- Cs2RbNbSe4 (space group P2_12_12_1): HSEsol cell volume per atom 37.2 Å³/atom
- ScSb3S6 (space group P2_1/m): r2SCAN cell volume per atom 25.5 Å³/atom
- NiWO4 (space group P312): r²SCAN+U cell volume per atom 10.5 Å³/atom [measured: NiWO4 (P2/c): volume 10.65 Å³/atom (diffraction)]
- In2Sn3Si2 (space group P1), nonmagnetic calculation: r2SCAN cell volume per atom 28.8 Å³/atom
- CsSi (space group P-43n): r2SCAN cell volume per atom 39.4 Å³/atom [measured: volume 38.53 Å³/atom (293 K, diffraction)]
- MnBr2 (space group P-3): r²SCANh cell volume per atom 26.9 Å³/atom
- CuCdSi3As5 (space group Pna2_1): r²SCAN+rVV10 cell volume per atom 21.6 Å³/atom
- BaAuInO4 (space group P2_1/m): r2SCAN cell volume per atom 16.4 Å³/atom
- Ca2SnPF3 (space group P1): r2SCAN cell volume per atom 21.9 Å³/atom
- SrAs3 (space group C2/m): r2SCAN cell volume per atom 25.5 Å³/atom
- SrAg2F4 (space group I4/mmm): r²SCAN+rVV10 cell volume per atom 14.3 Å³/atom
- HfZr2C (space group R-3m): r2SCAN cell volume per atom 18.5 Å³/atom